Simulation summary

Calculations on SiGe (P3m1) with DFT (PBEsol) yield a lowest optical phonon at the zone centre (negative if imaginary) of 69.29 cm⁻¹.
Calculations on InGaAlSb3 (Imm2) (+1% uniaxial strain along [001], other dimensions held) with DFT (PBEsol) yield a lowest optical phonon at the zone centre (negative if imaginary) of 41.34 cm⁻¹.
Calculations on Pd3Ge2 (P-6m2) with PET-OMat-S (machine-learned potential) yield a lowest optical phonon at the zone centre (negative if imaginary) of -28.62 cm⁻¹.
Calculations on KLiTa2O6 (Cmmm) with SevenNet-0 (machine-learned potential) yield a lowest optical phonon at the zone centre (negative if imaginary) of -228.3 cm⁻¹.
With optB88-vdW, we obtain for GeSi3 (P-6m2) a lowest optical phonon at the zone centre (negative if imaginary) of 67.23 cm⁻¹.
Calculations on a two-dimensional crystal of WS2 (+0.75% equibiaxial in-plane strain) with revPBE yield a lowest optical phonon at the zone centre (negative if imaginary) of 279.2 cm⁻¹.
Calculations on cubic perovskite SrZrO3 (under 3 GPa) with PET-MAD-S 1.6 (machine-learned potential) yield a lowest optical phonon at the zone centre (negative if imaginary) of -66.21 cm⁻¹.
Calculations on B2 NiAl (Pm-3m) (ε_[111] = -1%, uniaxial) with PET-OMAD-S (machine-learned potential) yield a lowest optical phonon at the zone centre (negative if imaginary) of 294.9 cm⁻¹.
Calculations on Ga2Al3BN6 (Cm) with PET-MAD-S 1.6 (machine-learned potential) yield a lowest optical phonon at the zone centre (negative if imaginary) of -173.7 cm⁻¹.
With MACE-MPA-0 (machine-learned potential), we obtain for HfTiO4 (I-4m2) (under biaxial strain of -2.4% in the (001) plane, other dimensions fixed) a lowest optical phonon at the zone centre (negative if imaginary) of 42.98 cm⁻¹.
Calculations on TiCoPtAl (Pmmm) with MACE-MPA-0 (machine-learned potential) yield a lowest optical phonon at the zone centre (negative if imaginary) of 71.45 cm⁻¹.
Calculations on Li2CaGeO4 (I-42m) (-0.5% (001) biaxial strain) with DFT (PBEsol) yield a lowest optical phonon at the zone centre (negative if imaginary) of 181.7 cm⁻¹ and a mean electronic relative permittivity of 3.370.
Calculations on InGaAs2 (P3m1) (on the lattice of InGaSb2) with PET-OMat-S (machine-learned potential) yield a lowest optical phonon at the zone centre (negative if imaginary) of 53.99 cm⁻¹.
With SevenNet-l3i5 (machine-learned potential), we obtain for a two-dimensional crystal of NiSe a lowest optical phonon at the zone centre (negative if imaginary) of 66.23 cm⁻¹.
With PET-OMat-S (machine-learned potential), we obtain for HfWTi2O8 (C222) a lowest optical phonon at the zone centre (negative if imaginary) of -71.00 cm⁻¹.
With PBE+D3(BJ), we obtain for In4TeSe2S (P3m1) a lowest optical phonon at the zone centre (negative if imaginary) of 16.19 cm⁻¹.
Calculations on cubic perovskite CsPbI3 (under 2 GPa) with DFT (PBEsol) yield a lowest optical phonon at the zone centre (negative if imaginary) of -26.70 cm⁻¹.
With PET-OMat-S (machine-learned potential), we obtain for La2O2Se (P-3m1) a lowest optical phonon at the zone centre (negative if imaginary) of 97.50 cm⁻¹.
Calculations on Ga2AlAs3 (Imm2) (under biaxial strain of +4.5% in the (001) plane, other dimensions fixed) with PET-OMat-S (machine-learned potential) yield a lowest optical phonon at the zone centre (negative if imaginary) of 80.17 cm⁻¹.
With r2SCAN+D3(BJ), we obtain for BPS4 (I222) (+3.6% biaxial strain in the (001) plane) a lowest optical phonon at the zone centre (negative if imaginary) of 80.46 cm⁻¹.
With DFT (PBE), we obtain for Li2SnMoO6 (R3) a lowest optical phonon at the zone centre (negative if imaginary) of 149.6 cm⁻¹, a mean electronic relative permittivity of 5.830, a long-wavelength refractive index (mean over directions) of 2.414 and a birefringence (extraordinary less ordinary index) of 0.068.
With r2SCAN meta-GGA, we obtain for Ga4P2AsSb (Amm2) a lowest optical phonon at the zone centre (negative if imaginary) of 53.08 cm⁻¹.
Calculations on Co6MnO8 (R-3m) with MACE-MPA-0 (machine-learned potential) (remark: doubtful) yield a lowest optical phonon at the zone centre (negative if imaginary) of 86.31 cm⁻¹.
With DFT (PBEsol), we obtain for 15R-SiC (R3m) (-1.2% (0001) biaxial strain) a lowest optical phonon at the zone centre (negative if imaginary) of 161.1 cm⁻¹, a mean electronic relative permittivity of 7.156, a long-wavelength refractive index (mean over directions) of 2.675 and a birefringence (extraordinary less ordinary index) of 0.071. In experiments on SiC (15-layer polytype, R3m), the size of the birefringence is 0.0474 (doped, at 584 nm, interference fringes in a prism). In experiments on unstrained SiC (15R, R3m), the electronic permittivity is 6.52 (in the basal plane, 300 K) and the refractive index is 2.65 (in the basal plane).
With MACE-MPA-0 (machine-learned potential), we obtain for Ca2HfSnO6 (Pmm2) a lowest optical phonon at the zone centre (negative if imaginary) of -154.2 cm⁻¹.
Calculations on TaSi5C6 (P3m1) with PET-OMat-S (machine-learned potential) yield a lowest optical phonon at the zone centre (negative if imaginary) of 72.71 cm⁻¹.
With DFT (PBE), we obtain for MgCdSn2O6 (R3) a lowest optical phonon at the zone centre (negative if imaginary) of 111.0 cm⁻¹, a mean electronic relative permittivity of 4.420 and a long-wavelength refractive index (mean over directions) of 2.102.
With DFT (PBEsol), we obtain for Ruddlesden-Popper Ba2PbO4 (I4/mmm) a lowest optical phonon at the zone centre (negative if imaginary) of 68.24 cm⁻¹ and a mean electronic relative permittivity of 5.137.
With revPBE, we obtain for α-CsCl (+1.5% (001) biaxial strain) a lowest optical phonon at the zone centre (negative if imaginary) of 62.81 cm⁻¹.
Calculations on BAl3Sb2As2 (Amm2) with r2SCAN+D3(BJ) yield a lowest optical phonon at the zone centre (negative if imaginary) of 50.89 cm⁻¹.
With SevenNet-0 (machine-learned potential), we obtain for a two-dimensional crystal of SnSe (+1.2% equibiaxial in-plane strain) a lowest optical phonon at the zone centre (negative if imaginary) of 40.34 cm⁻¹.
With PET-OMAD-S (machine-learned potential), we obtain for AlBAs2 (R3m) (ε_[0001] = +1.5%, uniaxial) a lowest optical phonon at the zone centre (negative if imaginary) of 93.36 cm⁻¹.